{"compound": "hexagonal YFeCo3B", "space_group": "P6/mmm, #191", "system": "(10-10) face, terminated by FeB over 4 Co and, on the other side, terminated by Y2Co2 over FeB", "method": "r2SCAN", "average surface energy [J/m2]": 2.20, "average isotropic surface stress (positive = tensile) [N/m]": 2.1}
{"compound": "hexagonal lanthanum(III) oxide", "space_group": "P-3m1, #164", "system": "F–Sr complex (F_{O}–Sr_{La})", "method": "HSE06", "metastable transition level ε(−/2−) measured from the VBM [eV]": 4.56, "metastable transition level ε(−/2−) measured down from the CBM [eV]": 0.75}
{"compound": "Mg2InSbN4", "space_group": "Pmn21", "system": "Fe on Mg's site", "method": "r2SCAN with HSE06 band edges", "remark": "further charges may be stable", "number of unpaired spins in charge state +2": 4, "number of unpaired spins in charge state +1": 5}
{"compound": "monoclinic YVF7", "space_group": "P21/c, #14", "system": "neutral missing F atom (Va_{F}), in the fluorine-rich limit, 4e position at fractional coordinates 0.04, 0.74, 0.95", "method": "r2SCAN+U", "change in total magnetic moment [μ_B]": 1}
{"compound": "cubic Mg3CdTe4", "space_group": "P-43m, #215", "system": "missing Mg atom (V_{Mg})", "method": "r2SCAN+rVV10 with HSE06 band edges", "remark": "further charges may be stable", "transition level ε(−/2−) measured from the VBM [eV]": 1.35, "transition level ε(−/2−) measured down from the CBM [eV]": 1.41}
{"compound": "C", "system": "Sb migration by the vacancy mechanism, diamond-cubic, on C's site, paired with a vacancy of C, charge -1", "method": "HSE06", "remark": "r2SCAN's barrier changed by -0.91 eV from the smaller supercell to the larger, so it may not be converged in the cell's size; r2SCAN's value in the smaller cell, where this and the later corrections are taken, differs from the larger cell's by 0.60 eV; this method missed its lab check", "migration energy barrier for 3D percolation [eV]": 10.3}
{"compound": "B8 barium monoxide", "observed": "BaO (Fm-3m): cohesive energy = 5.04 eV per atom (with the zero-point motion left in, extrapolated to 0 K, from enthalpies of formation and atomisation); BaO (rock salt, Fm-3m): density = 5.992 g/cm³ (298 K, X-ray density)", "method": "r2SCAN", "distance to the convex hull [meV atom⁻¹]": 15, "E_coh [eV/atom]": 5.18, "calculated density [g/cm³]": 6.20}
{"compound": "BaCu9Ge4", "space_group": "I4/mcm", "system": "(110) surface, ending in CuGe over 2 Cu", "method": "r2SCAN", "WF [eV]": 4.64}
{"compound": "triclinic CaGe2O5", "system": "La replacing Ca (La_{Ca}), growth conditions giving the lowest defect formation energy", "method": "r2SCAN with HSE06 band edges", "defect formation energy of the +1 charge state for E_F at the valence band edge [eV]": -2.76, "defect formation energy of the 0 charge state for E_F at the valence band edge [eV]": 1.82}
{"compound": "Au(SeO3)Cl", "space_group": "P-1", "system": "Au vacancy, site 1a at 0 0 0, in equilibrium with the phases into which the crystal would decompose", "method": "r2SCAN+rVV10 with HSE06 band edges", "remark": "further charges may be stable", "defect formation energy of the +1 charge state for E_F at the valence band edge [eV]": 2.42, "defect formation energy of the 0 charge state for E_F at the valence band edge [eV]": 3.93, "defect formation energy of the -1 charge state for E_F at the valence band edge [eV]": 5.22, "defect formation energy of the -2 charge state for E_F at the valence band edge [eV]": 7.82, "defect formation energy of the -3 charge state for E_F at the valence band edge [eV]": 10.27}
{"compound": "rhombohedral HfNb3O6", "space_group": "R-3, #148", "system": "missing Nb atom (V_{Nb})", "method": "HSE06", "remark": "further charges may be stable", "transition level ε(2−/3−) measured from the VBM [eV]": 1.85, "transition level ε(2−/3−) measured down from the CBM [eV]": 0.15}
{"compound": "zinc-blende cadmium(II) telluride", "system": "W replacing Cd (W_{Cd}), growth conditions giving the lowest defect formation energy", "method": "r2SCAN+rVV10 with HSE06 band edges", "E_form (E_F at midgap) [eV]": 3.34}